AM05+U gives epsilon-titanium(II) oxide an average volume per atom of 10.6 Å³ per atom. Experimentally, TiO (Fm-3m) has a volume of 9.89 Å³/atom (diffraction).

PBEsol predicts that LaHgHfAs3 (P21/m, no. 11) has an average volume per atom of 22.3 Å³ per atom.

PBEsol gives SnGeS4 (I-4, no. 82) (+3% (100) biaxial strain) an average volume per atom of 26.6 Å³ per atom.

AM05 gives In2SnSTe2 (P3m1, no. 156) an average volume per atom of 27.7 Å³ per atom.

r²SCAN predicts that TiAl (titanium monoaluminide) (Pmma, no. 51) has an average volume per atom of 16.0 Å³ per atom.

r2SCAN+rVV10 predicts that GaSF (P3m1, no. 156) has an average volume per atom of 19.1 Å³ per atom.

LDA predicts that Zr2CuSn (P4/mmm, no. 123) has an average volume per atom of 18.5 Å³ per atom.

HSEsol gives Li2PdSb (F-43m, no. 216) an average volume per atom of 15.4 Å³ per atom.

PBEsol gives HfCo2Ag (P4/mmm, no. 123) an average volume per atom of 13.8 Å³ per atom.

LDA gives Ba2SrAu (P4/mmm) an average volume per atom of 37.8 Å³ per atom.

HSE06 gives CaCdGe (P4/nmm, no. 129) an average volume per atom of 24.0 Å³ per atom.

r²SCAN gives Al7As2Sb5 (R3m, no. 160) an average volume per atom of 27.5 Å³ per atom.

GAM gives Na2TlNbO4 (I-42m, no. 121) (-1% (001) biaxial strain) an average volume per atom of 17.9 Å³ per atom.

r²SCAN gives LaYO2 (R-3m, no. 166) an average volume per atom of 20.9 Å³ per atom.

r2SCAN+D3(BJ)-ATM predicts that AcLuTe3 (Cmcm, no. 63) has an average volume per atom of 34.1 Å³ per atom.

r²SCAN predicts that Cu2ZnSiS2Te2 (C2, no. 5) (-1.5% (001) biaxial strain) has an average volume per atom of 21.5 Å³ per atom.

HSE06 gives Ag2Al (Cmmm, no. 65) an average volume per atom of 16.7 Å³ per atom.

OFR2 predicts that GePb2Si2C4Sn (P1, no. 1) (uniaxial [001] strain of -1%) has an average volume per atom of 16.1 Å³ per atom.

r2SCAN+D3(BJ) predicts that InGa3Te3Se (P3m1, no. 156) (+0.75% (0001) biaxial strain) has an average volume per atom of 30.6 Å³ per atom.

LDA predicts that LaIrAsO (P4/nmm) has an average volume per atom of 17.3 Å³ per atom.

PBEsol gives Cs2SrCaBr6 (Fm-3m) an average volume per atom of 38.3 Å³ per atom.

HSE06 predicts that ZrAl2 (zirconium dialuminide) (P6/mmm, no. 191) (uniaxial [1-100] strain of -4.5%) has an average volume per atom of 17.7 Å³ per atom.

PET-MAD-S 1.6 (machine-learned potential) predicts that SrCuO2 (Cmcm) has an average volume per atom of 14.3 Å³ per atom.

r²SCAN predicts that Fr2Mn2BrCl5 (Amm2, no. 38) (remark: not the ground state) has an average volume per atom of 30.8 Å³ per atom.